Simulation summary

[HSE06] ZnGa4GeN6 in Cm, substitutional Si on the Ga site (Si_Ga) (site 1 of 2), substitution level 1/12: calculated maximum bandgap in the neighbourhood of the Fermi energy = 2.403 eV, calculated occupied-unoccupied gap = 0.000 eV
[HSE06] Sc5Ge3 in P6_3/mcm, substitutional In on the Sc site (In_Sc) (8-fold site), substitution level 1/20: substitution energy = 1.9 eV
[BEEF-vdW] Sb2Si2O7 in C2/m: harmonic mean of the directional hole effective masses = 1.071 m₀
[TASK] TaSn2SSe5 in P3m1: D(E) averaged from about 0.4 eV below to about 0.4 eV above EF = 0.222 states/eV per atom
[HSE06] BaScAuSe3 in P2_1/m, neutral antisite Au on the Sc sublattice (Au_Sc), 24-site supercell, all Δμ = 0 relative to the elemental phases (remark: doubtful: it includes the strain energy of another functional's geometry): ΔEf = 6.6 eV
[HSEsol] BaTiS3 in P4mm: calculated band gap = 0.3 eV; vs experiment: BaTiS3 (hexagonal room-temperature phase, P63cm): band gap = 0.3 eV (300 K, scanning tunnelling spectroscopy)
[r2SCAN] MnIr3 in I4/mmm, substitutional Mg on the Mn site (Mg_Mn), substitution level 1/8: substitution energy = 0.3 eV
[BEEF-vdW] ScIn2S4 in Imma: D(E) averaged from about 0.4 eV below to about 0.4 eV above EF = 0.420 states/eV per atom
[r2SCAN+D3(BJ)] SiGeS4 in P2_1: crystallographic density Dx = 2.688 g/cm^3, average nearest-neighbor distance ⟨dNN⟩ = 2.146 Å, cell parameter a = 5.908 Å, b = 7.970 Å, c = 6.163 Å, angle β between the conventional lattice vectors a and c = 102.9 degrees
[HSE06] WMoSe2Te2, 2D slab: cell parameter a = 3.397 Å, b = 5.882 Å, distance between the outermost atomic planes = 3.626 Å
[PBEsol] LaY3Bi2AsTe in C2/m: cell volume per atom = 29 Å3/atom
[rVV10] Hf5ZrC4N2 in P3m1, neutral antisite C on the N sublattice (C_N) (site 1 of 2), 48-atom supercell: D(E) averaged from about 0.4 eV below to about 0.4 eV above EF = 0.179 states/eV per atom
[r2SCAN] Ta3W2Mo2 in P-1: cell parameter a = 2.816 Å, b = 6.942 Å, c = 6.946 Å, crystallographic density Dx = 15.77 g/cm^3, average nearest-neighbor distance ⟨dNN⟩ = 2.725 Å, minimum distance between any two atoms = 2.704 Å
[r2SCAN] Mn6IrCo in P-6m2, substitutional Pd on the Co site (Pd_Co), substitution level 1/6: D(E) averaged from about 0.4 eV below to about 0.4 eV above EF = 1.028 states/eV per atom
[r2SCAN] cubic CrN, substitutional Ti on the Cr site (Ti_Cr), substitution level 1/16 (remark: not the ground state): D(E) averaged from about 0.4 eV below to about 0.4 eV above EF = 0.512 states/eV per atom, DOS spin polarization near EF = 69.53 %, highest spin magnetic moment among all atomic sites = 2.736 μ_B
[r2SCAN+D3(BJ)] Zr6CO in R32, neutral native C interstitial (C_i), 32-site supercell, all Δμ = 0 relative to the elemental phases: ΔEf = -1.8 eV